Computed values

Compound & Space group & System & measured & Functional & Remark & Result \\
\hline
orthorhombic CrVO4 & Cmcm & -0.5% uniaxial strain along [001] & - & SCAN & - & electron effective mass 1.11 electron masses \\
Na$_{7}$Pt$_{4}$Sb & R3m, #160 & keeping the Pt$_{4}$Bi$_{7}$Sb lattice & - & revTPSS & - & density of states within about 0.4 eV of the Fermi level 0.317 states/eV per atom \\
hcp strontium & P6$_{3}$/mmc, #194 & - & - & DFT (PBE) & - & density of states within about 0.2 eV of the Fermi level 1.325 states/eV per atom \\
Li2PTaO6 & R3 & - & - & DFT (PBEsol) & - & electron effective mass 1.18 electron masses \\
2H-aluminum monophosphide & - & - & AlP (F-43m): band gap 2.45 eV (300 K, indirect) & WC & - & calculated band gap 1.85 eV \\
rock-salt zirconium(III) nitride & Fm$\bar{3}$m, #225 & - & volume 11.99 Å³/atom (diffraction) & r2SCAN meta-GGA & - & volume 12.1 Å³ per atom \\
ZnMgSe$_{2}$ & R$\bar{3}$m, #166 & - & - & DFT (PBEsol) & - & lowest optical phonon at the zone centre (negative if imaginary) 56.41 cm⁻¹ \\
Co$_{2}$Fe$_{2}$BC & Pm, #6 & +3% [100] uniaxial strain & - & DFT (PBEsol) & - & magnetic moment 0.70 μB per atom \\
PdCaCl$_{6}$ & R$\bar{3}$, #148 & - & - & DFT (PBE) & - & density 2.937 g/cm³; mean distance to the nearest neighbour 2.412 Å; lattice constant a 6.348 Å; lattice constant c 17.45 Å; mean distance from the Cl site to its first shell of neighbours 2.356 Å \\
Nb2CN & P4/mmm & +3% shear strain between [001] and [110] & - & r2SCAN meta-GGA & - & mean distance to the nearest neighbour 2.222 Å; shortest distance from N to its first shell of neighbours 2.222 Å; longest distance from N to its first shell of neighbours 2.224 Å \\
PbMn$_{2}$NaF$_{9}$ & C2/c, #15 & - & - & PBE+U & - & volume 14.2 Å³ per atom \\
Sn$_{2}$Cs$_{2}$BrCl$_{5}$ & I4/mmm, #139 & - & - & r2SCAN meta-GGA & - & calculated smallest direct gap 0.829 eV \\
Cu2CrNiO4 & P2/c & - & - & r2SCAN meta-GGA & - & largest spin moment on one atom 2.800 μB \\
Ge$_{2}$N$_{2}$O & Cmc2$_{1}$, #36 & -1.2% (100) biaxial strain & - & DFT (PBEsol) & - & energy relative to the unstrained cell 2.632 meV/atom; mean in-plane stress, positive in tension -2.125 GPa; hole mass (harmonic mean over directions) 1.792 m_e \\
Si$_{3}$C$_{2}$Ge & Imm2, #44 & -3% (001) biaxial strain, out-of-plane dimension fixed & - & PET-OMat-S (machine-learned potential) & - & energy relative to the unstrained cell 26.17 meV/atom; mean in-plane stress, positive in tension -11.05 GPa \\
NbLiSO & Pmm2, #25 & - & - & DFT (PBE) & - & lowest optical phonon at the zone centre (negative if imaginary) 150.3 cm⁻¹ \\
Ta2W2Mo3 & C2/m & -1.6% biaxial strain in the (001) plane & - & r2SCAN meta-GGA & - & density of states within about 0.2 eV of the Fermi level 0.431 states/eV per atom; energy relative to the unstrained cell 9.676 meV/atom; mean in-plane stress, positive in tension -5.655 GPa \\
BiFe2AlO6 & R3 & +1.2% shear strain between [1-100] and [0001] & - & DFT-LDA & - & largest spin moment on one atom 3.882 μB \\
magnesium telluride & Fm$\bar{3}$m, #225 & starting from the P3221 structure & MgTe (wurtzite, P63mc): formation enthalpy -209.3 kJ/mol, or -1.085 eV/atom (298 K) & DFT (PBEsol) & - & formation energy -0.82 eV per atom \\
RbCaF3 & Pm-3m & - & shear modulus 27.28 GPa (cubic perovskite, 298 K, Hill average of measured single-crystal elastic constants, ultrasonic pulse) & r2SCAN meta-GGA & - & shear modulus (Hill average) 29.79 GPa; Young's modulus (Hill average) 75.84 GPa; elastic constant C11 124.0 GPa; elastic constant C12 21.49 GPa; elastic constant C44 20.38 GPa \\
HfTi2Nb2N5 & R3m & -1% uniaxial strain along [11-20] & - & r2SCAN meta-GGA & - & density of states within about 0.2 eV of the Fermi level 0.363 states/eV per atom; energy relative to the unstrained cell 1.409 meV/atom; uniaxial stress, positive in tension -4.065 GPa \\
zinc-blende CdSe & F-43m & - & zone-centre TO phonon 169 cm⁻¹ (zincblende, 300 K) & DFT (PBEsol) & without LO-TO splitting & highest zone-center phonon 167 cm⁻¹ \\
Al$_{3}$Ga$_{3}$PSb$_{5}$ & P3m1, #156 & - & - & PET-MAD-S 1.6 (machine-learned potential) & - & formation energy -0.28 eV per atom \\
Sc2InAlO6 & R3 & R3 order with 100% unlike pairs & - & DFT (PBE) & doubtful: it includes the strain energy of another functional's geometry & energy relative to the R3 order with 46% unlike pairs 6.419 meV/atom \\
Sr$_{2}$OI$_{2}$ & Cmmm, #65 & - & - & LDA (VWN) & doubtful & hole mass (harmonic mean over directions) 0.546 m_e \\
WMn3Co4P4 & Pm & - & - & DFT (PBE) & - & volume 11.6 Å³ per atom \\
Ag$_{3}$Ni & P4/mmm, #123 & -1.5% [110] uniaxial strain, lateral dimensions fixed & - & DFT (PBEsol) & doubtful & density of states within about 0.2 eV of the Fermi level 0.547 states/eV per atom \\
Al$_{3}$PNSb & P3m1, #156 & - & - & DFT (PBE) & - & lowest optical phonon at the zone centre (negative if imaginary) 56.48 cm⁻¹ \\
hexagonal cadmium(II) telluride & - & -1% (0001) biaxial strain & unstrained CdTe (F-43m): volume 34.01 Å³/atom (diffraction) & SevenNet-0 (machine-learned potential) & - & volume 36.0 Å³ per atom \\
Cu3Au-type SnPt$_{3}$ & - & - & - & DFT-LDA & - & calculated band gap 0.00 eV \\
InBiBr$_{6}$ & - & two-dimensional (2D) nanosheet & - & DFT (PBEsol) & - & ionization energy 7.07 eV \\
NiCo$_{2}$Ru & Pmm2, #25 & - & - & DFT (PBE) & - & density of states within about 0.2 eV of the Fermi level 1.234 states/eV per atom; mean Fermi velocity 2.295 10⁵ m/s; spin polarisation near the Fermi level -7.75 %; largest spin moment on one atom 1.689 μB; Drude plasma energy (mean over directions) 4.699 eV; resistivity times mean free path, ρλ (mean over directions) 7.211 10⁻¹⁶ Ω m² \\